DFT results

r²SCAN+rVV10 predicts that a sheet of VOCl (-1% biaxial strain in its plane) has a maximum local spin moment of 1.874 Bohr magnetons.
PBE+U gives Fe4PbMn3O12 in Immm a maximum local spin moment of 4.250 Bohr magnetons.
r2SCAN meta-GGA predicts that CdCo3Mn4O12 in Im-3 has a maximum local spin moment of 3.480 Bohr magnetons.
HSEsol predicts that Nb2WVO8 in Cmm2 (-1.5% (001) biaxial strain) has a maximum local spin moment of 2.058 Bohr magnetons.
r2SCAN meta-GGA gives TlZnVO4 in P2_1 a maximum local spin moment of 0.000 Bohr magnetons.
mBJ gives rhombohedral BiFeO3 in R3c (at 10 GPa) a maximum local spin moment of 3.981 Bohr magnetons. Experiment gives BiFeO3 (perovskite, R3c) at ambient pressure an ordered moment of 3.7 μB (for Fe, neutron diffraction).
AM05 predicts that manganese phosphorus trisulfide (MnPS3) in C2/m (+2% (001) biaxial strain) has a maximum local spin moment of 4.243 Bohr magnetons. Measurements on unstrained MnPS3 (monoclinic layered, antiferromagnetic, C2/m) find an ordered moment of 4.43 μB (for Mn, neutron powder diffraction).
DFT (PBE) predicts that Sb2AlFeO6 in Pmm2 (with the lattice vectors of Sb2RuFeO6) has a maximum local spin moment of 4.138 Bohr magnetons.
DFT (PBE) predicts that Y3Fe6Si2 in Im-3m has a maximum local spin moment of 1.830 Bohr magnetons.
DFT-LDA predicts that MgCr2Te4 in Fd-3m (at p = 5 GPa) has a maximum local spin moment of 2.817 Bohr magnetons.
HSEsol gives BaSrMnWO6 in F-43m a maximum local spin moment of 4.516 Bohr magnetons.
PBE+U predicts that KCdMn2F7 in Imma has a maximum local spin moment of 4.670 Bohr magnetons.
r2SCAN meta-GGA gives Ba3CrF10 in Cmcm a maximum local spin moment of 2.060 Bohr magnetons.
DFT (PBE) predicts that YCo4C4 in P4_2/nmc has a maximum local spin moment of 0.000 Bohr magnetons.
PBE+U gives elpasolite Cs2NaGdF6 a maximum local spin moment of 6.830 Bohr magnetons.
PBE+U gives Rb6FeO4 in P6_3mc a maximum local spin moment of 4.140 Bohr magnetons.